Experimentally, PbS0.5Se0.5 (alloy, Fm-3m) has a band gap of 0.33 eV (300 K). When Pb2SSe (R-3m, No. 166) is calculated with B3LYP, the calculated band gap Eg is 1.47 eV.
When In3GaP2As2 (Cm, No. 8) is calculated with DFT-PBEsol, the calculated band gap Eg is 0.18 eV.
We ran PET-OMat-S (machine-learned potential) on In3GaP4 (Amm2, No. 38) and found that its Hill shear modulus is 33.01 GPa, its isotropic Young's modulus in the Voigt–Reuss–Hill (VRH) scheme is 84.20 GPa, its νH is 0.275, its empirical Vickers hardness estimate is 4.985 GPa, its vL (polycrystal) is 4.884 km s⁻¹ and its transverse sound velocity vt of the polycrystalline aggregate is 2.719 km s⁻¹.
When Sr2TiNbO6 (P4/mmm, No. 123) is calculated with MACE-MPA-0 (machine-learned potential), the V/N is 13.0 Å3/atom.
Experimentally, Bi (α-As type, R-3m) has a Poisson's ratio of 0.33. When simple cubic Bi (Pm-3m) is calculated with AM05, the C44 is 4.60 GPa and the νH is 0.348.
We ran PBE+D3 on SrPbCuO3 (Imm2, No. 44) and found that its V/N is 15.2 Å3/atom.
When Rb4NCl (C2/m) (-1.2% biaxial strain in the (001) plane) is calculated with DFT-PBEsol, the energy relative to the unstrained structure is 0.452 meV atom⁻¹ and the mean biaxial stress (tension positive) is -0.117 GPa.
When Bi2AlRuO6 (R3, No. 146) is calculated with SevenNet-0 (machine-learned potential), the V/N is 12.2 Å3/atom.
We ran PET-MAD-S 1.6 (machine-learned potential) on AlB4Sb5 (R3m, No. 160) and found that its lowest optical-branch frequency at the BZ center (negative for an imaginary mode) is 48.24 cm-1.
When cobalt aluminide (C2/m, No. 12) ((010) plane strained biaxially by -1%) is calculated with DFT-PBE, the electronic DOS in a window of about ±0.2 eV centered on the Fermi energy is 0.683 states/eV per atom, the spin polarisation in the vicinity of the Fermi level is -23.22 %, the highest spin moment of any atom is 0.555 μ_B, the energy relative to the unstrained structure is 2.475 meV atom⁻¹ and the mean biaxial stress (tension positive) is -3.208 GPa.
We ran rSCAN on TaSi4C5 (Imm2, No. 44) (remark: doubtful: it includes the strain energy of another functional's geometry) and found that its enthalpy of formation is -0.13 eV/atom.
We ran TPSS on CeBiSe2Cl2 (P4mm, No. 99) and found that its electronic DOS in a window of about ±0.2 eV centered on the Fermi energy is 1.252 states/eV per atom, its spin polarisation in the vicinity of the Fermi level is 88.89 % and its highest spin moment of any atom is 0.858 μ_B.
Experiment gives WP2 (C2/m) a volume of 14.60 Å³/atom (diffraction). When tungsten diphosphide (C2/m, No. 12) is calculated with rev-vdW-DF2, the V/N is 14.8 Å3/atom.
When K4MnAuO5 (Cmcm) is calculated with PBE+U, the enthalpy of formation is -1.54 eV/atom.
We ran DFT-PBEsol on Pb4GeSn3 (Cm, No. 8) and found that its enthalpy of formation is 0.21 eV/atom.
When unstrained LiBr (NaCl structure, Fm-3m) is measured, the electronic permittivity is 3.16 (290 K). When unstrained LiBr (rocksalt, Fm-3m) is measured, the refractive index is 1.78 (single crystal). We ran DFT-r2SCAN on rock-salt lithium bromide (shear strain of +3.6% between the [001] and [110] directions) and found that its lowest optical-branch frequency at the BZ center (negative for an imaginary mode) is 156.9 cm-1, its orientationally averaged electronic relative permittivity εr,∞ is 3.217 and its isotropically averaged refractive index n(λ → ∞) is 1.794.
Experimentally, LaGa2 (P6/mmm) has a = 4.32, c = 4.427 Å (C32). When LaGa2 (P6/mmm) is calculated with DFT-PBEsol, the crystal density is 6.686 g/cc, the ⟨dNN⟩ is 2.743 angstrom, the unit-cell edge length a is 4.272 angstrom, the c is 4.374 angstrom and the Ga-site bond length averaged over the 3 nearest neighbours is 2.466 angstrom.
When ZnNiSb2 (P-3m1, No. 164) (same cell size and shape as AuNiSb2) is calculated with DFT (LDA), the electronic DOS in a window of about ±0.2 eV centered on the Fermi energy is 0.432 states/eV per atom and the mean Fermi velocity ⟨vF⟩ is 6.008 10⁵ m/s.
When Hf2ZrSnO8 (R3m, No. 160) is calculated with DFT-PBE, the enthalpy of formation is -2.86 eV/atom.
When SbSBr (Pnma) (+2.4% biaxial strain in the (100) plane, other dimensions held) is calculated with PBE+D3(BJ), the ⟨dNN⟩ is 2.657 angstrom, the minimum first-shell distance around Sb is 2.507 angstrom and the distance from antimony to the furthest atom in its first coordination sphere is 2.955 angstrom.
We ran DFT-PBE on Ti5S8 (C2/m, No. 12) ((001) plane strained biaxially by +2.4%) and found that its calculated band gap Eg is 0.00 eV.
When unstrained KBe2BO3F2 (R32) is measured, the optical gap is 8.45 eV (UV absorption edge). When KBe2BO3F2 (R-3c, No. 167) (+2.4% [0001] uniaxial strain) is calculated with DFT (LDA), the calculated Eg (direct) is 5.769 eV.
When Sr2PbHf3O9 (P4/mmm, No. 123) (pressurized to 4 GPa) is calculated with DFT-HSE06, the calculated band gap Eg is 4.37 eV.
We ran PBE+D3(BJ) on a 2D sheet of indium oxychloride (biaxial in-plane strain ε = -1.2%) and found that its IP is 7.62 eV.